Simulation summary

* Tl3TaS4 (I-43m): rVV10 heat of formation -0.73 eV atom⁻¹
* cubic Laves phase SmRh2: HSEsol heat of formation -0.84 eV atom⁻¹ [experiment: formation enthalpy = -197 kJ/mol, or -0.679 eV per atom (by direct synthesis calorimetry)]
* A15 V3Ge (Pm-3n): r2SCAN meta-GGA heat of formation -0.38 eV atom⁻¹ [experiment: formation enthalpy = -141.2 kJ/mol (cubic, 298 K)]
* rock-salt tantalum carbide: r2SCAN meta-GGA heat of formation -0.69 eV atom⁻¹ [experiment: formation enthalpy = -144 kJ/mol]
* Al1 Ge1 Na1 (No. 129): DFT-LDA heat of formation -0.22 eV atom⁻¹
* spinel cadmium chromium sulfide: r2SCAN meta-GGA heat of formation -1.01 eV atom⁻¹
* europium(III) fluoride (EuF3) (No. 62): r2SCAN0 heat of formation -4.16 eV atom⁻¹ [experiment: formation enthalpy = -1619.2 kJ/mol (orthorhombic, 298 K)]
* AgTe (Pnma): vdW-DF3-opt2 heat of formation -0.01 eV atom⁻¹
* HfAg (P4/nmm): r2SCAN, corrected for spin-orbit coupling heat of formation -0.11 eV atom⁻¹
* pyrite-type osmium disulfide: PET-MAD (a learned potential that was trained on r2SCAN), at its own relaxed structure and not DFT's heat of formation -0.49 eV atom⁻¹ [experiment: formation enthalpy = -34.9 kcal/mol (298 K)]
* lithium fluoride (LiF): optB86b-vdW heat of formation -3.08 eV atom⁻¹ [experiment: formation enthalpy = -147.45 kcal/mol (single crystal, 298.15 K)]
* Au3 Ho1 (No. 59): rVV10 heat of formation -0.74 eV atom⁻¹
* Ho1 Pt3 (No. 221): B3LYP heat of formation -1.23 eV atom⁻¹
* Bi3 Cs1 Se5 (No. 62): GGA-PBE heat of formation -0.60 eV atom⁻¹
* chromium aluminum carbide MAX phase: r2SCANh heat of formation 0.01 eV atom⁻¹
* C14 NbMn2: vdW-DF-cx heat of formation -0.20 eV atom⁻¹ [experiment: formation enthalpy = -45.04 kJ/mol (C14 Laves, MgZn2-type, 298 K, drop isoperibolic calorimetry in Ni bath)]